{"compound": "CdHg2S2Se", "space_group": "Cmc21", "method": "r²SCAN", "theoretical band gap [eV]": 0.2}
{"compound": "CrRu2Rh6", "space_group": "C2/m", "method": "r²SCAN", "energy of formation [eV per atom]": 0.0}
{"compound": "Sc3Ga2Al2N7", "space_group": "R3m", "method": "GGA-PBEsol", "hole mass (harmonic mean over directions) [m_e]": 0.588}
{"compound": "MgHg3S4", "space_group": "R3m", "system": "+2.4% biaxial strain in the (0001) plane, other dimensions held", "method": "HSE", "theoretical band gap [eV]": 0.9}
{"compound": "Zn2SiO4-V", "space_group": "Imma", "system": "(001)-plane biaxial strain: +3%", "measured": "unstrained Zn2SiO4 (willemite, R-3): band gap 5.4 eV", "method": "HLE16", "theoretical band gap [eV]": 3.7}
{"compound": "Cd3MgSeTe3", "space_group": "P3m1", "system": "(0001)-plane biaxial strain: -2.4%", "method": "HSE", "theoretical band gap [eV]": 1.4}
{"compound": "Mo2La2C3", "space_group": "C2/m", "method": "SevenNet-0 (machine-learned potential)", "volume [Å³ per atom]": 17}
{"compound": "CuSmGe", "space_group": "P4/nmm", "method": "r²SCAN", "remark": "not the ground state", "net moment [μB per atom]": 1.9}
{"compound": "D022 Al3Ti", "method": "CHGNet 0.3.0 (machine-learned potential)", "volume [Å³ per atom]": 16}
{"compound": "Mg2ZrRu4Ge", "space_group": "P4/mmm", "method": "MACE-MPA-0 (machine-learned potential)", "volume [Å³ per atom]": 16}
{"compound": "hexagonal Na2CO3", "system": "-1.5% (0001) biaxial strain, out-of-plane dimension fixed", "method": "M06-SX", "theoretical smallest direct gap [eV]": 5.347}
{"compound": "Zn4C", "space_group": "Pm-3m", "method": "GGA-PBEsol", "volume [Å³ per atom]": 14}
{"compound": "B4N2PSb", "space_group": "R3m", "method": "vdW-DF-C09", "density of states within about 0.2 eV of the Fermi level [states/eV per atom]": 0.152}
{"compound": "Cd4GeSiO8", "space_group": "P2/m", "system": "(010)-plane biaxial strain: +0.8%", "method": "r²SCAN", "remark": "doubtful: two programs disagree under PBEsol", "hole mass (harmonic mean over directions) [m_e]": 2.031}
{"compound": "ordered Mn8Sn0.5Ge0.5", "space_group": "C2/m", "system": "ε_[010] = +2.4%, uniaxial", "method": "HSE", "theoretical band gap [eV]": 0.0}
{"compound": "Mo2Ir3Co3", "space_group": "P-6m2", "method": "PET-OMat-S (machine-learned potential)", "bulk modulus [GPa]": 272}
{"compound": "HfNbSiGe", "space_group": "P21/m", "method": "r²SCAN", "mean distance from the Nb site to its 7 nearest neighbours [Å]": 2.704}
{"compound": "Zn2CuPdEu4", "space_group": "P-6m2", "method": "r²SCAN+D3(BJ)", "spin polarisation near the Fermi level [%]": 49.15, "shear modulus (Hill average) [GPa]": 11.34, "Young's modulus (Hill average) [GPa]": 30.13, "elastic constant C11 [GPa]": 58.01, "elastic constant C12 [GPa]": 39.85, "elastic constant C13 [GPa]": 16.77}
{"compound": "C7H4I2Se", "space_group": "P21/m", "method": "HSE06+D3(BJ)", "mean electron mass [electron masses]": 1.55}
{"compound": "Be4CsAs3", "space_group": "P4/mmm", "method": "AM05", "energy of formation [eV per atom]": -0.2}
{"compound": "AuAgPt3", "space_group": "Cm", "system": "Cm ordering", "method": "LDA", "remark": "doubtful: it includes the strain energy of another functional's geometry", "energy of formation [eV per atom]": 0.0}
{"compound": "InAg", "space_group": "P4mm", "system": "initial space group Cmm2", "method": "PET-OMAD-S (machine-learned potential)", "energy of formation [eV per atom]": 0.0}
{"compound": "BScN2", "space_group": "P-3m1", "method": "rev-vdW-DF2", "remark": "doubtful: the gap is so narrow that the bands may be inverted", "hole mass (harmonic mean over directions) [m_e]": 0.490}
{"compound": "Cd5CaSe6", "space_group": "C2/m", "method": "PET-OMat-S (machine-learned potential)", "volume [Å³ per atom]": 24}
{"compound": "Fe4MoTa", "space_group": "P-3m1", "method": "EAM (force field)", "volume [Å³ per atom]": 13}
{"compound": "C6H14AgN4O12", "space_group": "P-1", "method": "rVV10", "energy of formation [eV per atom]": -0.8}
{"compound": "Sc5In4Ge", "space_group": "P4/mmm", "system": "+3% biaxial strain in the (110) plane", "method": "PET-OMat-S (machine-learned potential)", "volume [Å³ per atom]": 22}
{"compound": "ScTa2Ga4", "space_group": "I4/mmm", "system": "-0.75% biaxial strain in the (001) plane", "method": "GGA-PBEsol", "volume [Å³ per atom]": 17}
{"compound": "IrTi4Zr", "space_group": "C2/m", "system": "(001)-plane biaxial strain: +2.25%", "method": "LDA", "density of states within about 0.2 eV of the Fermi level [states/eV per atom]": 1.190}
{"compound": "YbMnSb2", "space_group": "P4/nmm", "system": "spins up-up-down-down", "measured": "YbMnSb2 (orthorhombic Pnma): ordered moment 3.17 μB (single crystal, for Mn, single-crystal neutron diffraction)", "method": "r²SCAN", "remark": "4f moments left out", "density of states within about 0.4 eV of the Fermi level [states/eV per atom]": 0.403, "largest spin moment on one atom [μB]": 3.936}
{"compound": "Li2TiF6", "space_group": "P42/mnm", "system": "at 6 GPa", "method": "GGA-PBEsol", "remark": "without LO-TO splitting", "top optical phonon [cm⁻¹]": 728}
{"compound": "Ru2V2Ti2ZrHf", "space_group": "P-4m2", "system": "keeping the HfZrTi2Mn2Ru2 lattice", "method": "SevenNet-l3i5 (machine-learned potential)", "elastic constant C44 [GPa]": 10.18, "Poisson's ratio (Hill average)": 0.459, "longitudinal speed of sound in a polycrystal [km/s]": 4.898, "transverse speed of sound in a polycrystal [km/s]": 1.356, "elastic Debye temperature [K]": 184.6}